With DFT (PBEsol), we obtain for monoclinic Ni3In2Bi2 (C2/m, No. 12) (-2.4% equibiaxial strain in (010)) a volume per atom of 18.5 Å^3/atom.
Calculations on Cd6SSe2Te3 (Cm) (-1.5% biaxial strain in the (001) plane) with HSE06@PBE yield a calculated lowest direct band-gap energy E_dir of 0.926 eV.
With MACE-MPA-0 (machine-learned potential), we obtain for trigonal Mg2ZnO3 (P3m1, No. 156) (P3m1 configuration, 33% heteroatomic pairs) a formation energy of -2.37 eV/atom.
With DFT (PBEsol), we obtain for tetragonal CdFeO2 (P4/mmm, No. 123) (remark: doubtful) a unit-cell parameter c of 3.096 Å.
With DFT (PBE), we obtain for monoclinic Ni3Ag3Sn2 (Pm, No. 6) (+3.6% equibiaxial strain in (001)) (remark: doubtful) a largest Ni–ligand distance in the first coordination shell of 3.139 Å.
Calculations on orthorhombic Ba2LaCu2BiO7 (Pmm2, No. 25) with DFT (PBEsol) yield a volume per atom of 14.8 Å^3/atom.
Calculations on rhombohedral Ge2STe (R3m, No. 160) (+0.5% equibiaxial strain in (10-10)) with MACE-MPA-0 (machine-learned potential) yield a volume per atom of 24.8 Å^3/atom.
Calculations on rhombohedral MgZnO2 (R3m, No. 160) (-2.25% equibiaxial strain in (10-10)) with HSE06@PBE yield a calculated lowest direct band-gap energy E_dir of 3.461 eV. When MgZnO2 (alloy, P63mc) is measured, the band gap is 4.5 eV (film).
With DFT (PBE), we obtain for triclinic ScInSiGeO7 (P1, No. 1) (-2.4% equibiaxial strain in (001)) a directionally averaged hole effective mass (harmonic mean) of 1.997 m0.
With DFT (PBEsol), we obtain for MnFeSn (P63/mmc) a DOS near E_F (about ±0.2 eV) of 1.173 states/eV per atom, a spin polarisation near the Fermi level of -43.46 % and a largest atomic spin magnetic moment of 2.587 μ_B.
With DFT (PBE), we obtain for hexagonal Ba2ZnS3 (P-6, No. 174) a m_e* of 0.57 m0.
Calculations on orthorhombic TiV2NbO8 (Cmmm, No. 65) (-1.5% uniaxial strain parallel to [100]) with DFT (PBEsol) yield a magnetic moment per atom of 0.25 μB per atom.
With DFT (PBE), we obtain for Ti3PtSi4 (Pm) a smallest first-neighbour distance of silicon of 2.439 Å and a largest Si–ligand distance in the first coordination shell of 2.847 Å.
Calculations on tetragonal MoTiN2 (P4/mmm, No. 123) with PET-OMat-S (machine-learned potential) yield a formation energy of -0.94 eV/atom.
Calculations on trigonal Zn4S2SeTe (P3m1, No. 156) with r2SCAN meta-GGA (remark: doubtful: it includes the strain energy of another functional's geometry) yield a formation energy of -0.80 eV/atom.
With DFT (PBEsol), we obtain for h-WO3 (P6/mmm, No. 191) (P = 1.5 GPa) a volume per atom of 15.0 Å^3/atom. Experimentally, WO3 (P6/mmm) at ambient pressure has a volume of 14.99 Å³/atom (diffraction).
With Stillinger-Weber (force field), we obtain for Zn3S2Se (Cc) (-0.8% uniaxial strain along [100]) an E(ε) − E(0) of 0.414 meV atom⁻¹ and a σ_uniaxial (tensile > 0) of -0.800 GPa.
With DFT (PBE), we obtain for Ti2HfO5 (Cm) (+1.2% biaxial strain in the (001) plane) a calculated bandgap of 0.00 eV.
With PET-OMat-S (machine-learned potential), we obtain for Pt2GaBi (Pmmn) (-3% biaxial strain in the (001) plane) an E(ε) − E(0) of 15.59 meV atom⁻¹ and an average in-plane stress (tensile positive) of -4.107 GPa.
With DFT (PBEsol), we obtain for monoclinic TaV2N3 (Cm, No. 8) a volume per atom of 9.2 Å^3/atom.
Calculations on tetragonal Fe5Co4Ni (P4/mmm, No. 123) with DFT (PBEsol) yield a magnetic moment per atom of 2.17 μB per atom. Measurements on Fe5Co4Ni (alloy, Im-3m) find a saturation moment per atom of 2.126 μB (300 K, VSM saturation at room temperature).
Calculations on CsCl-type RuSi with PET-OMat-S (machine-learned potential) yield a Voigt–Reuss–Hill shear modulus of 117.8 GPa, an E_Hill of 305.2 GPa, a C11 of 493.7 GPa, a C12 of 126.0 GPa, a C44 of 86.76 GPa and a Voigt-Reuss-Hill Poisson ratio ν_VRH of 0.295.
With DFT (PBE), we obtain for monoclinic ScCu4In3O8 (C2/m, No. 12) (+0.8% equibiaxial strain in (001)) a volume per atom of 14.0 Å^3/atom.
Calculations on In2Al2P3Sb (Amm2) with PET-OMat-S (machine-learned potential) yield a bulk modulus of 59 GPa.